Calculated properties

formula & space group & theory & volume [Å³/atom] & experiment \\
\hline
Ag2HfTeO6 & R3 & r2SCAN & 14 & - \\
KMgNpTe3 & P21/m & r2SCAN+rVV10 & 37 & - \\
PdGa2Br6Cl2 & C2/m & r2SCAN+rVV10 & 30 & - \\
Y3Rh2IrZn3 & P-62m & r2SCAN & 19 & - \\
Tl2PaBr4Cl2 & C2/m & r2SCAN+rVV10 & 33 & - \\
C3H11Br3InNSi & P21/c & r2SCAN+rVV10 & 14 & - \\
Li3Co2GaO6 & P-3m1 & r2SCAN+U & 8 & - \\
La2PtAu3Ga4 & P-4m2 & r2SCAN & 21 & - \\
Rb2RuCl5 & P4/mmm & r2SCAN+rVV10 & 29 & - \\
RbKSrH4 & I4mm & r2SCAN+rVV10 & 23 & - \\
MoPd4Pt & P2/m & r2SCAN & 15 & - \\
SrSn(PO4)2 & C2/m & r2SCAN & 13 & SrSn(PO4)2 (C2/c): volume 13.23 Å³/atom (293 K, diffraction) \\